Simulation summary

ZrAlC2 (P4/mmm) | PET-OMAD-S (machine-learned potential) | min. optical phonon freq. at Γ (imag. as negative) 161.0 cm^-1
MgZn3O4 (P3m1, No. 156), +4.5% uniaxial strain along [0001] | PBEsol (remark: doubtful) | static dielectric constant ε_0 9
PtAu (R-3m, No. 166) | PBEsol | Debye temperature from elastic constants 216.8 K
BaSr2Ti3O9 (P4/mmm), -0.8% biaxial strain in the (001) plane | optB88-vdW | theoretical band gap E_g 1.8 eV
Cs2TeI6 (Fm-3m), +2% uniaxial strain along [111] | PBEsol (remark: without LO-TO splitting) | maximum zone-center phonon frequency (no LO-TO splitting) 163 cm^-1
CuInSSe (Pmm2), -2.25% uniaxial strain along [100], other dimensions held | HSEsol | theoretical lowest direct band-gap energy E_dir 0.888 eV; vs expt.: unstrained CuInSSe (alloy, I-42d): band gap = 1.2 eV
Mn2CoNi (P4/mmm, No. 123) | LDA | formation enthalpy 0.2 eV atom⁻¹
HfSi3O8 (C2, No. 5), on the lattice of GeSi3O8 | HSE06 | theoretical band gap E_g 7.0 eV
TaNbO5 (P2/m), +0.75% biaxial strain in the (001) plane | PBEsol | average volume per atom 14 A^3/atom
Pt6AgZn (P4/mmm) | PET-OMAD-S (machine-learned potential) | elastic constant C44 92.00 GPa
GaAlNP (P-6m2, No. 187) | SevenNet-0 (machine-learned potential) | formation enthalpy -0.1 eV atom⁻¹
double perovskite Sr2CuWO6, -1.5% uniaxial strain along [100] | PBE | net spin moment 0.1 μB per atom
In6AlP5As2 (R3m, No. 160), +3% biaxial strain in the (0001) plane | PBEsol | average volume per atom 26 A^3/atom
LiCa2LaTi4O12 (I4/mmm) | PBEsol (remark: doubtful: it includes the strain energy of another functional's geometry) | formation enthalpy -3.1 eV atom⁻¹
FeCoPtNi (Pmmm) | PBEsol | DOS near E_F (about ±0.2 eV) 0.714 states/eV per atom | ⟨v_F⟩ 3.572 10⁵ m/s | spin polarization around the Fermi energy -44.24 % | maximum atom-resolved spin moment 2.836 μ_B
AgAlOSe (R3m, No. 160) | SevenNet-0 (machine-learned potential) | min. optical phonon freq. at Γ (imag. as negative) 35.52 cm^-1